PET-OMat-S (machine-learned potential) gives IrNiCu2 (space group C2/m) (+1% biaxial strain in the (100) plane) a volume of 12.5 Å³/atom.
SevenNet-l3i5 (machine-learned potential) gives orthorhombic Ni<sub>3</sub>Co (space group #59) a volume of 10.9 Å³/atom.
optB88-vdW predicts that hexagonal WN (space group #187) (uniaxial strain ∥ [0001]: +4.5%) has a volume of 10.5 Å³/atom. Experimentally, unstrained WN (P-6m2) has a volume of 10.23 Å³/atom (diffraction).
PET-OMat-S (machine-learned potential) predicts that La2BiO2 (space group I4/mmm) has a volume of 23.9 Å³/atom.
vdW-DF2 predicts that orthorhombic AgAu<sub>3</sub>La<sub>4</sub> (space group #25) has a volume of 31.0 Å³/atom.
DFT-PBEsol predicts that cubic BaSiCl<sub>6</sub> (space group #225) has a volume of 35.4 Å³/atom.
SevenNet-l3i5 (machine-learned potential) gives tetragonal CrCa<sub>2</sub>O<sub>4</sub> (space group #139) a volume of 12.2 Å³/atom.
DFT-HSE06 predicts that Mg2HfZrN4 (space group P2/m) (-2% biaxial strain in the (001) plane) has a volume of 10.9 Å³/atom.
rev-vdW-DF2 gives monoclinic ScCl<sub>3</sub> (space group #12) (2 GPa) a volume of 23.0 Å³/atom. Experimentally, ScCl3 (R-3) at ambient pressure has a volume of 26.11 Å³/atom (293 K, diffraction).
Tersoff (force field) predicts that GeSi2 (space group P-3m1) (-1.2% biaxial strain in the (0001) plane) has a volume of 20.5 Å³/atom.
DFT-r2SCAN gives orthorhombic MoSi<sub>3</sub>C<sub>4</sub> (space group #25) (ordered, space group Pmm2) a volume of 11.0 Å³/atom.
rev-vdW-DF2 predicts that Al2ClBr5 (space group Pm) has a volume of 32.3 Å³/atom.
PET-OMAD-S (machine-learned potential) predicts that Pb5Sn2Se7 (space group Immm) (Immm order with 29% unlike pairs) has a volume of 27.9 Å³/atom.
DFT-PBEsol gives Hf5ZrC2P2 (space group Amm2) (-1.5% biaxial strain in the (100) plane) a volume of 15.3 Å³/atom.
rVV10 gives PbH3F (space group Pnma) a volume of 14.7 Å³/atom.
DFT-PBEsol predicts that monoclinic Al<sub>5</sub>N<sub>3</sub>As<sub>2</sub> (space group #5) has a volume of 14.3 Å³/atom.
DFT-PBEsol gives LaGdNi4Ga2 (space group P-6m2) (at 8 GPa) a volume of 15.6 Å³/atom.
MACE-MPA-0 (machine-learned potential) gives cubic OsCaSrH<sub>6</sub> (space group #216) a volume of 11.6 Å³/atom.
DFT-PBEsol predicts that tetragonal Ag<sub>6</sub>Pt (space group #139) has a volume of 16.3 Å³/atom.
DFT-PBEsol predicts that ZrTi2Si2 (space group P4/mbm) has a volume of 15.9 Å³/atom.
DFT-PBEsol gives orthorhombic CaLi<sub>2</sub>AsP (space group #42) (ordered, space group Fmm2) (remark: doubtful: it relaxed to a cell whose proportions differ from the given one's by over 8%) a volume of 17.9 Å³/atom.
r2SCAN+SOC gives cubic Pt<sub>6</sub>ZnMg (space group #225) (-2.4% biaxial strain parallel to (111)) a volume of 14.5 Å³/atom.
EAM (force field) gives monoclinic Pd<sub>8</sub>PtCo<sub>2</sub> (space group #12) a volume of 14.1 Å³/atom.
r2SCAN+D3(BJ) predicts that triclinic SeS (space group #1) (+2% biaxial strain parallel to (001)) (remark: doubtful: it relaxed to a cell whose proportions differ from the given one's by over 8%) has a volume of 26.8 Å³/atom.